Calculated properties

mBEEF gives beta-Li3PO4 in Pmn21 (-3% uniaxial strain along [100], other dimensions held) an energy relative to the unstrained cell of 4.578 meV/atom and a uniaxial stress, positive in tension of -5.031 GPa.
HISS gives intermetallic ScTaPt4Ga2 in P-6m2, no. 187 a density of states within about 0.2 eV of the Fermi level of 0.309 states/eV per atom.
RPA@r2SCAN gives B3N2P in Fmm2, no. 42 a formation energy of -0.53 eV/atom.
DFT (r2SCAN) gives In3PAs2 in P4/mmm, no. 123 a density of 6.392 g/cm³, a mean distance to the nearest neighbour of 2.852 Å, a lattice constant a of 3.725 Å, a lattice constant c of 9.836 Å and a mean distance from the As site to its 13 nearest neighbours of 3.284 Å.
HSE06+D3(BJ) gives monoclinic As2Te3 a theoretical smallest direct gap of 0.866 eV. As measured, it has a band gap of 0.46 eV (alpha, monoclinic).
DFT (PBEsol) predicts that the sodium scandium niobium oxide NaSc2NbO6 in R3, no. 146 has a hole mass (harmonic mean over directions) of 2.364 m_e and a median energy of the optical transitions of 7.398 eV.
hybrid DFT (HSE06) predicts that Ba2SrY3Ag3Sn3 in Imm2 (+2% biaxial strain in the (100) plane, other dimensions held) has a theoretical band gap of 0.00 eV.
DFT (r2SCAN) gives BaSrGa6AlIn in Imm2, no. 44 (-1% equibiaxial strain in (010)) (remark: doubtful) a density of states within about 0.4 eV of the Fermi level of 0.296 states/eV per atom and an energy relative to the unstrained cell of 1.328 meV/atom.